DFT results

Calculations on AsSeBr in #11 with HSE06+D3 yield a lattice constant a of 6.474 Å, a lattice constant b of 3.780 Å, a lattice constant c of 6.669 Å, a density of 4.759 g/cm³, a mean distance to the nearest neighbour of 2.568 Å and a mean distance from Se to its 3 nearest neighbours of 2.552 Å. With DFT (PBEsol), we obtain for Al4N2PSb in #6 (uniaxial strain ε = +1.5% along [001]) a lattice constant a of 5.784 Å, a lattice constant b of 3.506 Å, a lattice constant c of 6.395 Å, a density of 3.697 g/cm³, a mean distance to the nearest neighbour of 2.066 Å and a shortest distance from Sb to its first shell of neighbours of 2.587 Å. With r2SCAN meta-GGA, we obtain for cubic magnesium peroxide a lattice constant a of 4.826 Å, a density of 3.327 g/cm³, a mean distance to the nearest neighbour of 1.689 Å and a mean distance from O to its nearest neighbour of 1.497 Å. In the lab, MgO2 (Pa-3) shows a density of 3.3 g/cm³. In the lab, MgO2 (Pa-3) shows a = 4.839 Å (nanostructure, powder XRD matched to a JCPDF card). Calculations on AuCrS2 in #166 ((10-10) biaxial strain, ε = -1%) with HSE06 hybrid DFT yield a lattice constant a of 3.574 Å, a lattice constant c of 21.07 Å, a density of 6.760 g/cm³, a mean distance to the nearest neighbour of 2.310 Å, a shortest distance from Cr to its first shell of neighbours of 2.389 Å and a longest distance from Cr to its first shell of neighbours of 2.399 Å. Measurements on unstrained AuCrS2 (R-3m) find a = 3.502, c = 21.531 Å (powder X-ray diffraction). With r2SCAN meta-GGA, we obtain for Zr2Se in #194 ((11-20) biaxial strain, ε = +1%) a lattice constant a of 3.529 Å, a lattice constant c of 12.46 Å, a density of 6.525 g/cm³, a mean distance to the nearest neighbour of 2.787 Å, a shortest distance from Zr to its first shell of neighbours of 2.787 Å and a longest distance from Zr to its first shell of neighbours of 2.795 Å. Calculations on argon in #223 with HSE06+D3 yield a lattice constant a of 7.202 Å, a density of 1.420 g/cm³ and a mean distance to the nearest neighbour of 3.708 Å. Experiment gives Ar (fcc, Fm-3m) a density of 1.771 g/cm³ (0 K). Calculations on pilsenite (Bi4Te3) in R-3m with DFT (PBEsol) yield a lattice constant a of 4.439 Å, a lattice constant c of 41.50 Å, a density of 8.573 g/cm³ and a mean distance to the nearest neighbour of 3.093 Å. Measurements on it find a = 4.444 Å (powder XRD) and a density of 8.45 g/cm³ (pilsenite). With r2SCAN meta-GGA, we obtain for Cd5MgS4Se2 in #25 a lattice constant a of 4.192 Å, a lattice constant b of 12.59 Å, a lattice constant c of 5.918 Å, a density of 4.639 g/cm³, a mean distance to the nearest neighbour of 2.537 Å and a mean distance from Se to its 4 nearest neighbours of 2.621 Å.